Computed values

Compound, Space group, System, experimental value, Method, Remark, Result
Hf3S8Zr, No. 115, -, -, SevenNet-l3i5 (machine-learned potential), -, volume 21 A^3/atom
N8VW7, No. 156, uniaxially strained by +0.75% along [0001], -, PBEsol, -, mean transverse strain ε_trans -0.252 %
GaO3Sc, No. 194, -, -, PBEsol, -, volume 11 A^3/atom
HgS2Zn, No. 156, -, -, r2SCAN, -, lattice constant a 3.970 Å; cell length c 19.88 Å; mass density 6.060 g cm⁻³; ⟨dNN⟩ 2.397 Å; minimum first-shell distance around Zn 2.314 Å; maximum first-shell Zn–neighbour separation r_max 2.401 Å
Al2GaInO6, No. 187, -, -, PBEsol, without LO-TO splitting, maximum zone-center phonon frequency (no LO-TO splitting) 867 cm-1
VMoN2, P4/mmm, -, -, PBE, -, density of states within about 0.2 eV of the Fermi energy 0.828 states/eV per atom; Fermi velocity averaged over the Fermi surface 3.646 10⁵ m/s; near-EF spin polarization 16.13 %; largest on-site spin moment 0.804 μB
MgN2Sn, No. 160, -, -, PBEsol, -, bulk elastic modulus 122 GPa
S3SeSnZr, No. 156, "(0001) biaxial strain, ε = -3.6%", -, MACE-MPA-0+D3(BJ) (machine-learned potential), -, E_strained − E_unstrained 32.51 meV per atom; mean in-plane stress σ∥ (positive = tensile) -6.714 GPa
Ga5P4As, Imm2, -, -, GFN1-xTB (tight binding), -, polycrystalline shear modulus in the Voigt-Reuss-Hill approximation 37.43 GPa; Hill Young's modulus EH 94.55 GPa; Poisson's ratio from the Hill-averaged bulk and shear moduli 0.263; Vickers hardness (empirical model) 5.651 GPa; polycrystalline longitudinal sound velocity 5.399 km s⁻¹; polycrystalline transverse sound velocity 3.061 km s⁻¹
Li4N2Sr, No. 141, -, "a = 3.822, c = 27.042 Å (tetragonal Li4N2Sr type, X-ray diffraction)", PBEsol, -, lattice constant a 3.787 Å; cell length c 26.70 Å; mass density 2.487 g cm⁻³; ⟨dNN⟩ 2.056 Å; minimum first-shell distance around Li 1.896 Å; maximum first-shell Li–neighbour separation r_max 2.209 Å
4H-BaMnO3, P63/mmc, +3% biaxial strain in the (11-20) plane, -, PBEsol, not the ground state, magnetization M 0.6 μB per atom
Hf2KO6Sc, No. 38, -, -, PBE, -, mass density 6.370 g cm⁻³; ⟨dNN⟩ 2.095 Å; lattice constant a 8.200 Å; b 5.704 Å; cell length c 5.986 Å; avg. 1NN shell distance (Sc site) 1.960 Å
SeTe2Zn3, No. 156, -, -, PET-OMAD-S+D3(BJ) (machine-learned potential), -, polycrystalline shear modulus in the Voigt-Reuss-Hill approximation 25.07 GPa; Hill Young's modulus EH 65.75 GPa; C11 93.81 GPa; C12 46.35 GPa; C13 31.49 GPa; C33 116.7 GPa
CoCu2Ni2, No. 166, -, -, PBEsol, -, heat of formation 0.0 eV/atom
O8Si3Sn, No. 5, "(001) biaxial strain, ε = -1.2%", -, revPBE+D3(BJ), -, me* 0.80 m_0
NbRh, No. 51, -, -, r2SCAN, -, maximum first-shell Nb–neighbour separation r_max 3.004 Å
PbSiGe2, P3m1, -, -, PET-OMAD-S (machine-learned potential), without LO-TO splitting, maximum zone-center phonon frequency (no LO-TO splitting) 348 cm-1
tetragonal C2La, -, external pressure of 8 GPa, -, PBE, -, lowest optical phonon frequency at Γ (imaginary shown as negative) 311.5 cm-1
InN4ScY2, No. 160, -, -, PET-OMat-S+D3(BJ) (machine-learned potential), -, volume 13 A^3/atom
ClHNa2, No. 166, "(0001) biaxial strain, ε = -2.4%", -, PBEsol+D3(BJ), -, static k value 7
MoS4W, No. 164, "(0001) biaxial strain, ε = -0.5%", -, PBE+D3(BJ), without LO-TO splitting, maximum zone-center phonon frequency (no LO-TO splitting) 470 cm-1
Fe2IrPd, No. 123, "+1.6% biaxial strain parallel to (001), zero out-of-plane strain", -, RPBE, -, magnetization M 0.0 μB per atom
Al3As6B2Ga, No. 8, -, -, PBE, -, calculated electronic band gap 0.4 eV
CdCeCuO4, No. 107, -, -, SevenNet-0 (machine-learned potential), without LO-TO splitting, maximum zone-center phonon frequency (no LO-TO splitting) 464 cm-1
GeHfSi7Ti7, No. 6, external pressure of 3 GPa, -, r2SCAN, -, density of states within about 0.4 eV of the Fermi energy 0.351 states/eV per atom
FePdNiPt, P4/mmm, -, -, PBEsol, -, heat of formation -0.1 eV/atom
Bi2CoNiSi2, No. 160, -, -, MACE-MPA-0 (machine-learned potential), -, heat of formation 0.1 eV/atom
K2NaO13V6, No. 12, -, -, PBE+U, -, lattice constant a 15.05 Å; b 3.862 Å; cell length c 9.292 Å; angle between the a and c axes of the conventional cell 98.30 deg
Ag4BrN, No. 215, -, -, PBEsol, without LO-TO splitting, maximum zone-center phonon frequency (no LO-TO splitting) 588 cm-1
wurtzite GaN, -, -, band gap = 3.42 eV (direct), PBE0@PBE, -, calculated minimum direct band gap 3.854 eV
Ga3AlO6, R3, -1.5% biaxial strain in the (0001) plane, -, LDA, -, me* 0.27 m_0
γ-CuBr, F-43m, +2% biaxial strain in the (001) plane, "unstrained CuBr (zincblende, F-43m): band gap = 3.0 eV (direct, approximate)", LDA+SOC, -, calculated electronic band gap 0.3 eV